DFT results

PBEsol+D3(BJ) predicts that Al2In2PAs3 [Cmm2, orthorhombic] (biaxial ε∥ = -3%, (001) plane) has a volume of 23.3 Å³/atom.
In the lab, CaC2 (P-1) at ambient pressure shows a volume of 16.32 Å³/atom (diffraction). PET-OMAD-S (machine-learned potential) gives CaC2 (calcium carbide) [I4/mmm, tetragonal] (under an applied pressure of 8 GPa) a volume of 13.8 Å³/atom.
r²SCAN gives CuAg2NTe4 [P-42c, tetragonal] a volume of 25.4 Å³/atom.
PET-OMat-S (machine-learned potential) gives AlGa3In2As6 [P2, monoclinic] a volume of 25.6 Å³/atom.